Q: What does optB88-vdW give for NiB (nickel monoboride) (No. 63)?
A: The unit cell dimension a is 2.982 angstrom, the unit-cell parameter b is 7.343 angstrom and the cell length c is 2.976 angstrom.
Measurements on it find a = 2.925, b = 7.396, c = 2.966 Å (diffraction, on the paper's own axes).

Task: estimate the PBEsol result for kagome-staircase nickel orthovanadate.
Answer: unit cell dimension a 5.810 angstrom, unit-cell parameter b 11.316 angstrom and cell length c 8.123 angstrom
Experimentally, it has a = 5.932, b = 11.385, c = 8.239 Å (299 K, diffraction, on the paper's own axes).

Task: estimate the HSE06 result for Cd<sub>2</sub>O<sub>7</sub>Re<sub>2</sub> (No. 227).
Answer: unit cell dimension a 10.212 angstrom
Measurements on it find a = 10.223 Å (α-pyrochlore).

Task: estimate the r2SCANh result for Er3Al5O12 (Ia-3d).
Answer: unit cell dimension a 11.905 angstrom
In the lab, it shows a = 11.993 Å (garnet).

Task: estimate the B3LYP result for ZrS<sub>3</sub> (zirconium trisulphide) (No. 11) (remark: it relaxed far from the starting structure).
Answer: unit cell dimension a 5.271 angstrom, unit-cell parameter b 3.694 angstrom, cell length c 13.564 angstrom and β angle 92.45 deg
When it is measured, a = 5.12, b = 3.62, c = 8.98 Å (powder X-ray diffraction, on the paper's own axes).

Task: estimate the OFR2 result for HfRh (Pm-3m).
Answer: unit cell dimension a 3.235 angstrom
In experiments on HfRh (Pm-3m), a = 3.227 Å (CsCl type, X-ray diffraction).

Task: estimate the revTPSS result for CaI<sub>2</sub> (calcium diiodide) (No. 164) (remark: it relaxed far from the starting structure).
Answer: unit cell dimension a 4.520 angstrom and cell length c 8.788 angstrom
In experiments on it, a = 4.48, c = 6.96 Å (diffraction).

Q: What does revPBE give for MnNi (No. 123)?
A: The unit cell dimension a is 2.589 angstrom and the cell length c is 3.593 angstrom.
Measurements on MnNi (P4/mmm) find a = 2.61, c = 3.49 Å (diffraction).

Q: What does vdW-DF2 give for Co<sub>2</sub>MnSn (No. 225)?
A: The unit cell dimension a is 6.134 angstrom.
In experiments on it, a = 6 Å (L2_1 full Heusler).

Q: What does HSEsol give for CsCl-type AgMg?
A: The unit cell dimension a is 3.292 angstrom.
As measured, it has a = 3.31 Å (β, cP2).

Task: estimate the HSE06 result for rock-salt tantalum monocarbide (No. 225).
Answer: unit cell dimension a 4.449 angstrom
When TaC (Fm-3m) is measured, a = 4.456 Å (fcc, 298 K).

Q: What does PBEsol give for S<sub>4</sub>Tm<sub>2</sub>Zn (No. 62)?
A: The unit cell dimension a is 13.189 angstrom, the unit-cell parameter b is 7.691 angstrom and the cell length c is 6.202 angstrom.
In the lab, S4Tm2Zn (Pnma) shows a = 13.308, b = 7.769, c = 6.285 Å (diffraction, on the paper's own axes).

Q: What does optB86b-vdW give for Mg2Pb (Fm-3m)?
A: The unit cell dimension a is 6.864 angstrom.
In experiments on it, a = 6.81 Å (cF12).

Q: What does r2SCANh give for BaO<sub>5</sub>Tm<sub>2</sub>Zn (No. 62)?
A: The unit cell dimension a is 12.143 angstrom, the unit-cell parameter b is 5.628 angstrom and the cell length c is 6.956 angstrom.
As measured, BaO5Tm2Zn (Pnma) has a = 12.255, b = 5.678, c = 7.019 Å (diffraction, on the paper's own axes).

Task: estimate the PBEsol result for scheelite-type calcium molybdenum oxide.
Answer: unit cell dimension a 5.204 angstrom and cell length c 11.304 angstrom
Experiment gives it a = 5.226, c = 11.43 Å (scheelite, 298 K, X-ray diffraction).

Q: What does vdW-DF3-opt2 give for Pb (Fm-3m)?
A: The unit cell dimension a is 4.986 angstrom.
When it is measured, a = 4.93 Å (fcc, 298 K).